Simulation summary

At the PBEsol level, Pb5Se4Te (space group I4/mmm) shows a lowest optical phonon frequency at Γ (imaginary shown as negative) of 20.64 cm⁻¹. According to HSE06, cubic ordered Mg0.75Cd0.25Te (space group P-43m, cubic) has a computed VBM–CBM gap of 2.70 eV. In experiments on Mg0.75Cd0.25Te (alloy, F-43m), the band gap is 2.8 eV (film). According to PBEsol, tetragonal Al2CuTi (space group P4/mmm, tetragonal) (on the lattice of ScCuAl2) has a computed VBM–CBM gap of 0.00 eV. According to BLYP, cubic AuPdRb2F6 (space group Fm-3m, cubic) (remark: doubtful: it includes the strain energy of another functional's geometry) has an E_form of -2.05 eV atom⁻¹. According to TPSS, cubic PdYP (space group F-43m, cubic) has an average volume per atom of 20.3 Å^3/atom. According to PBE0, rhombohedral VMgI4 (space group R-3m, rhombohedral) has a maximum local spin moment of 2.837 Bohr magnetons. According to PBEsol, orthorhombic ZnMg4S2Se3 (space group Imm2, orthorhombic) has an E_form of -1.17 eV atom⁻¹. At the r²SCAN level, BaGeO3 (space group R-3) (+0.5% biaxial strain in the (11-20) plane) shows a lowest optical phonon frequency at Γ (imaginary shown as negative) of 91.46 cm⁻¹, a direction-averaged optical dielectric constant of 3.845 and a static refractive index n(0) averaged over directions of 1.961. Experimentally, unstrained BaGeO3 (hexagonal) has a refractive index of 1.678 (at 589 nm, least principal value). According to r²SCAN, orthorhombic Al3Co4Ge (space group Pmmm, orthorhombic) has an average volume per atom of 11.4 Å^3/atom. At the HSE06+D3(BJ) level, monoclinic ordered Hf0.5Ti0.5Se2 (space group P2/m, monoclinic) (+2% biaxial strain in the (100) plane) shows a computed VBM–CBM gap of 0.25 eV. At the r²SCAN level, Na2LiInBr2Cl4 (space group P1) (-1.6% uniaxial strain along [100]) shows an average volume per atom of 26.4 Å^3/atom. At the r2SCAN+D3(BJ) level, SrLi4P2 (space group R-3m) shows an average volume per atom of 17.3 Å^3/atom. At the HSE06 level, monoclinic Sn2Ge3S2Te3 (space group Cm, monoclinic) (+1% uniaxial strain along [100]) (remark: doubtful: two programs disagree under PBEsol) shows a distance from Ge to its farthest first-shell neighbor of 3.352 Å. According to r²SCAN, orthorhombic CrMo3 (space group Immm, orthorhombic) (+2% biaxial strain in the (001) plane) has an a of 3.148 Å, a lattice constant b of 4.452 Å, a unit cell dimension c of 8.539 Å, a D_calc of 9.431 g/cm^3, a ⟨dNN⟩ of 2.642 Å and a shortest center-to-vertex distance in the Mo coordination polyhedron of 2.632 Å. At the PBEsol level, tetragonal GaIn3Sc4Sr4 (space group I4mm, tetragonal) (+2% uniaxial strain along [110]) shows a lowest optical phonon frequency at Γ (imaginary shown as negative) of 56.02 cm⁻¹. According to MACE-MPA-0 (machine-learned potential), In4Pd4BiSb3 (space group P-43m) has a lowest optical phonon frequency at Γ (imaginary shown as negative) of 52.14 cm⁻¹.